LaSbS2Br2 (P21/c) by MS2 => calculated band gap 2.50 eV
Ba2B6O9(OH)4 (P21) by DFT-PBE => formation energy -2.27 eV/atom
mixed-valence perovskite CsAuI3 by DFT-PBE => calculated band gap 0.78 eV [measured: band gap 1.06 eV (powder, optical absorption edge)]
BiVO2(SeO3)2 (P21/c) by DFT-r2SCAN => volume 13.9 Å³/atom [measured: volume 13.71 Å³/atom (293 K, diffraction)]
cubic Sc2O3 (Ia-3), on the r2SCAN structure by HSE06 with spin-orbit coupling => calculated band gap 5.68 eV [measured: band gap 6.3 eV (bixbyite)]
Rb3Sb2Br9 (P-3m1) by HSE06, corrected for spin-orbit coupling => calculated least direct gap 2.38 eV [measured: optical gap 2.48 eV]
tetragonal AgInS2, single point on the r2SCAN geometry by PBEsol-1/2 => calculated least direct gap 1.77 eV [measured: band gap 1.9 eV (chalcopyrite, direct, at unspecified low temperature, electroreflectance)]
SrMgF4 (P21), on the r2SCAN structure by r2SCANh => calculated band gap 8.76 eV